DFT results

Formula & Symmetry & Case & Theory & Result & experimental value \\
\hline
KNaGe2As2 & - & (11-20) film, about 8 Å thick, with In for the outermost Na & HSE12s & calculated direct gap E_g,dir 0.940 eV & - \\
KLuO2 & R-3m, rhombohedral & (11-20)-oriented surface, slab thickness = 8.4 Å & HSE06 & calculated direct gap E_g,dir 3.222 eV & - \\
Zn2CdTe3 & Cmc21 & (100) surface, 13.1 Å film & HSE06 & calculated direct gap E_g,dir 2.517 eV & - \\
Na2ZnSiSe4 & I-4, tetragonal & (100)-oriented surface, slab thickness = 16.6 Å & LDA & calculated direct gap E_g,dir 2.175 eV & - \\
CsRbPtC2 & P3m1, trigonal & (11-20)-oriented surface, slab thickness = 5.5 Å & HSE06 & calculated direct gap E_g,dir 1.718 eV & - \\
SrMg2P2O8 & P-3, trigonal & (10-11)-oriented surface, slab thickness = 11.8 Å & HSE06 & calculated direct gap E_g,dir 6.018 eV & - \\
LaAuSn & F-43m, cubic & - & PBEsol & calculated direct gap E_g,dir 0.359 eV & - \\
ordered Hg0.5Zn0.5S & Pmn21, orthorhombic & (110)-oriented surface, slab thickness = 10.6 Å & MS1 & calculated direct gap E_g,dir 1.221 eV & - \\
ordered In0.5Ga0.5N & - & (100)-oriented slab, film thickness ca. 8 Å, Miller–Bravais indices {11-20} in the hexagonal parent, Y substitution at the outermost In positions & HSE06 & calculated direct gap E_g,dir 2.056 eV & - \\
UCo & I213 & - & HSE06 & calculated direct gap E_g,dir 0.158 eV & - \\
Bi2Se2Te & R3m, rhombohedral & 2D form, 1-layer slab & HISS & calculated direct gap E_g,dir 1.904 eV; orientationally averaged effective hole mass (harmonic average) 0.384 m_e & bulk Bi2Se2Te (alloy, R-3m): band gap = 0.25 eV (ARPES at 10-80 K) \\
SrMgZn2F8 & Cmmm, orthorhombic & - & r2SCAN+D3(BJ) & calculated direct gap E_g,dir 5.703 eV & - \\
CdGa2HfO6 & P-3m1, trigonal & (10-10)-oriented surface, slab thickness = 11.9 Å & GAM & calculated direct gap E_g,dir 1.498 eV & - \\
Mg2GeSiO6 & P21/c, monoclinic & (010)-oriented surface, slab thickness = 10.1 Å & HSE06 & calculated direct gap E_g,dir 4.654 eV & - \\
Mg3ZnO4 & P4/nmm & (100) surface, 4.5 Å film & HSE06 & calculated direct gap E_g,dir 1.737 eV & - \\
Ce2N2Se & P-3m1, trigonal & (11-20)-oriented surface, slab thickness = 3.9 Å & HSE06 & calculated direct gap E_g,dir 2.601 eV & - \\